Simulation summary

When a (100)-cut slab of Mg$_{3}$Si$_{2}$ (roughly 8 angstroms thick) is calculated with r2SCAN meta-GGA, the work function is 3.81 eV.

When GdNi$_{4}$In (F$\bar{4}$3m) is calculated with r2SCAN-L, the net moment is 1.17 μB per atom. Measurements on it find a saturation moment per atom of 1.15 μB (powder, 2 K, SQUID magnetometry).

When Sc$_{Nb}$ in Heusler NbCo$_{2}$Al (Fm$\bar{3}$m) (substituted fraction x = 1/8) is calculated with SevenNet-0 (machine-learned potential), the substitution energy is -0.78 eV.

When EuCo$_{2}$Si$_{2}$ (I4/mmm) is calculated with DFT (PBEsol), the net moment is 1.36 μB per atom.

When Pd$_{Ir}$ (site 1 of 3) in Y$_{2}$Ir$_{4}$CoSi$_{3}$ (P$\bar{4}$m2) (substituted fraction x = 1/16) is calculated with r2SCAN meta-GGA, the density of states within about 0.4 eV of the Fermi level is 0.468 states/eV per atom, the spin polarisation near the Fermi level is -1.01 %, the net spin moment of the cell is 7.79 μB and the largest spin moment on one atom is 2.020 μB.

When Mn$_{Fe}$ in Ba$_{3}$MgFe$_{2}$O$_{9}$ (P$\bar{3}$m1) (substituted fraction x = 1/6) is calculated with r2SCAN+rVV10, the net spin moment of the cell is 1 μB and the largest spin moment on one atom is 2.431 μB.

We ran TM on CsPbI$_{2}$Cl (Pmn2$_{1}$) (remark: doubtful: it includes the strain energy of another functional's geometry) and found that its energy of mixing from CsPbI3 and CsPbCl3 in the Pnma structure is 12.48 meV/atom.

We ran r2SCAN meta-GGA on the Y$_{2}$SbTe (110) surface (P4/mmm) (18.3-Å-thick slab) (remark: doubtful) and found that its density of states within about 0.2 eV of the Fermi level is 0.345 states/eV per atom.

When the Au$_{4}$ZnGe (010) surface (Fddd) (4.5-Å-thick slab) is calculated with r2SCAN meta-GGA, the calculated band gap is 0.00 eV.

When a neutral La vacancy (site 2 of 2) in La2ScZrAs4 (P2/m) (32-atom cell) is calculated with r2SCAN+SOC, the density of states within about 0.4 eV of the Fermi level is 0.180 states/eV per atom.

When the (110) surface of Fe5Co3Pt2 (P4/mmm) (7.7 Å film) is calculated with r2SCAN meta-GGA, the work function is 4.86 eV.

We ran r2SCAN meta-GGA on HfNbNiSi$_{2}$ (C2/m) and found that its energy of formation is -0.82 eV per atom.

We ran DFT-LDA on the (010) surface of Pd3Au2Al (Cmmm) (6.2 Å film) and found that its density of states within about 0.2 eV of the Fermi level is 0.323 states/eV per atom.

We ran HSE06 hybrid DFT on Y$_{Sc}$ in LaLuSc$_{2}$O$_{6}$ (Imm2) (substituted fraction x = 1/6) and found that its substitution energy is 0.76 eV.

When the Au$_{4}$CuGa (010) surface (Cmmm) (16.3-Å-thick slab) is calculated with r2SCAN+D3(BJ)-ATM, the surface energy is 1.06 J/m².

When Si$_{Cu}$ in Cu$_{3}$AsS$_{4}$ (P$\bar{4}$3m) (substituted fraction x = 1/12) is calculated with HISS (remark: doubtful: the result may owe much to the strain of another method's geometry), the density of states within about 0.4 eV of the Fermi level is 0.180 states/eV per atom.

When the HfMoN$_{2}$ (11$\bar{2}$0) surface (P$\bar{6}$m2) (4.4-Å-thick slab) is calculated with r2SCAN meta-GGA, the work function is 3.92 eV.

When Pb$_{Sn}$ in Ti$_{3}$Sn (Pm$\bar{3}$m) (substituted fraction x = 1/8) is calculated with r2SCAN meta-GGA, the density of states within about 0.4 eV of the Fermi level is 1.348 states/eV per atom.

When ordered Nb$_{3}$In$_{0.5}$Ga$_{0.5}$ (Pm$\bar{3}$) is calculated with PET-MAD-S 1.6 (machine-learned potential), the shear modulus (Hill average) is 52.05 GPa, the Young's modulus (Hill average) is 139.9 GPa, the highest zone-centre vibration of the computed cell is 211.8 cm⁻¹, the energy of mixing from Nb3In and Nb3Ga in the Pm-3n structure is 6.722 meV/atom, the Poisson's ratio (Hill average) is 0.344 and the longitudinal speed of sound in a polycrystal is 5.066 km/s.

We ran HISS on BaRuIrGe2 (I-4m2) and found that its density of states within about 0.2 eV of the Fermi level is 0.301 states/eV per atom.

When a neutral Tl-on-Tc antisite in Tl2TcCl6 (Fm-3m) (36-atom cell, from the pure elements) is calculated with r2SCAN meta-GGA, the defect formation energy is 0.38 eV.

When neutral Cd$_{Pb}$ in PbCd$_{3}$S$_{4}$ (Pm) (32-atom cell, μ$_{i}$ = μ$_{i}$(pure element)) is calculated with r2SCAN meta-GGA, the defect formation energy is -0.76 eV.

When B19′ NiTi is calculated with DFT (PBEsol), the density of states within about 0.4 eV of the Fermi level is 0.936 states/eV per atom.

We ran r2SCAN+rVV10 on a neutral O vacancy (next to 2 Ni and 2 Ti) in NiTi2O5 (Cmcm) (48-atom cell) and found that its net spin moment of the cell is 10 μB and its largest spin moment on one atom is 1.654 μB.